First-principles data

At the optB86b-vdW level, rhombohedral TlSbS2 (R-3m) shows an atomic volume of 25.7 Å³ per atom. As measured, TlSbS2 (P-1) has a volume of 26.66 Å³/atom (diffraction).

According to r2SCAN+rVV10, beta-Li2TiO3 (C2/c) has an atomic volume of 8.7 Å³ per atom. Measurements on it find a volume of 8.86 Å³/atom (diffraction).